Li4MgHg (space group P-3m1), (02-21) surface
functional: r²SCAN
remark: perhaps lowered by a distortion
E_surf: 0.62 J m-2

Sn2BeMgP4 (space group No. 82), Ga_Sn defect
functional: r2SCAN, against HSE06's band edges
donor ionization energy: 1.79 eV
deepest defect level measured from the nearest band edge: 0.16 eV
defect acceptor level above the valence band edge: 0.16 eV
classical capture barrier height in the configuration coordinate diagram: 1.90 eV
acceptor-related emission peak energy: 1.44 eV

Sc5Se2 (space group No. 15), (110) face
functional: r²SCAN
work function: 2.79 eV

Ga4CdP4S (space group No. 160), F_S defect
functional: the study of a defect in HSE06 (with r2SCAN's lattice and size correction)
EC − ED (HSE06): 1.07 eV
defect acceptor ionization energy EA − EV calculated with HSE06: 1.28 eV
HSE06 energy separation between the deepest defect level and the nearest band edge: 1.07 eV

SnBa6O2 (space group No. 12)
functional: r2SCAN+rVV10
remark: the magnetic order is undecided
net spin moment: 0.19 μ_B/atom

In2Ag2Se3S (space group No. 5), Pd_In defect
functional: the study of a defect (r2SCAN+rVV10, against HSE06's band edges)
defect formation energy at mid-gap under the most favorable growth conditions: 1.71 eV

monoclinic NbLaO4
functional: HSE
calculated band gap: 5.37 eV
lab value: band gap 4.35 eV (monoclinic fergusonite, powder, UV-vis diffuse reflectance)

Mo4VSi3 (space group No. 140), (110) face, slab: large
functional: the study of adsorption in BEEF-vdW (on RPBE's structures)
standard deviation of the chlorine adsorption energy over the BEEF-vdW ensemble: 0.15 eV

Bi4Cs2Se7 (space group No. 11)
functional: HSE
calculated minimum direct band gap: 1.25 eV

Ba4As3 (space group No. 220), (100) face
functional: r2SCAN+rVV10
work function: 2.29 eV

VMgBiO5 (space group No. 14)
functional: r2SCAN+U
calculated band gap: 3.49 eV

Cd15ZnO16 (space group Im-3m)
functional: HSE
average volume per atom: 12.8 Å^3/atom

pyrochlore V2Y2O7
functional: r²SCAN
average volume per atom: 11.4 Å^3/atom

Zn2Na2Se3 (space group No. 15), (100) face
functional: r2SCAN+rVV10
E_surf: 0.42 J m-2

Ga5Pd2Sr (space group No. 71)
functional: r²SCAN
ΔHf: -0.56 eV per atom

RuZrSb (space group No. 216)
functional: r²SCAN
average volume per atom: 21.0 Å^3/atom

Ag3La2Ca3SbF18 (space group No. 143)
functional: r²SCAN
crystallographic density Dx: 5.35 g/cm³
formation energy with respect to competing phases: 56 meV/atom
cohesive energy Ec: 4.88 eV per atom

Ag2MgSiO4 (space group Pc)
functional: HSE
remark: the crystal is unstable
ΔE for O2 release: 0.15 eV per molecule

InSbTe2 (space group No. 160)
functional: r2SCAN+rVV10
ΔHf: -0.15 eV per atom

K3TlTe2O6 (space group No. 147)
functional: r²SCAN
crystallographic density Dx: 4.55 g/cm³
formation energy with respect to competing phases: 24 meV/atom
cohesive energy Ec: 3.64 eV per atom

AuCd3Ag8Ge4Te12Se4 (space group No. 8)
functional: r2SCAN+rVV10
crystallographic density Dx: 6.16 g/cm³
formation energy with respect to competing phases: 46 meV/atom
cohesive energy Ec: 2.96 eV per atom
electronic density of states at the Fermi level N(EF): 0.28 per eV per atom

Ni3CuO6 (space group No. 2)
functional: r²SCAN
percentage of total facet area from the dominant form in the equilibrium morphology: 19 %
flatness of the equilibrium crystal habit: 1.21

AlCuMgLi (space group No. 216)
functional: RPA on RPBE's orbitals, for r2SCAN's lowest face
RPA surface energy: 1.06 J m-2

Sc4C (space group No. 164)
functional: r2SCAN+rVV10
ΔHf: -0.27 eV per atom

Th2CBr3 (space group No. 12)
functional: HSE
calculated band gap: 0.32 eV

CdMgSi2P4 (space group No. 82)
functional: HSE
ΔHf: -0.39 eV per atom

Sc5GeTe4 (space group No. 87)
functional: r²SCAN
ΔHf: -1.27 eV per atom

Al2Si2O7 (space group No. 15)
functional: HSE
calculated band gap: 7.26 eV

Ru2LiB2 (space group No. 65)
functional: r²SCAN
ΔHf: -0.23 eV per atom

Zn2SiO4 phase III
functional: r²SCAN
calculated band gap: 3.38 eV
lab value: Zn2SiO4 (willemite, R-3): band gap 5.4 eV

C16 NiZr2 (space group No. 140), (111) face, no spin
functional: r²SCAN
work function: 3.66 eV

MgCoGe2O6 (space group C2/c), (110) surface
functional: the study of adsorption in HSE06 (starting from r2SCAN's structures)
ΔE_H* (HSE06): 0.94 eV